First-principles data

According to PBE+D3, 3C-SiC (F-43m) has a volume of 10.5 Å³ per atom. When SiC (F-43m) is measured, the volume is 10.35 Å³/atom (diffraction).

At the GGA-PBEsol level, Lu4As3P (Pm-3m) shows a lowest ω_opt(Γ) (< 0 if imaginary) of 76.13 cm^-1.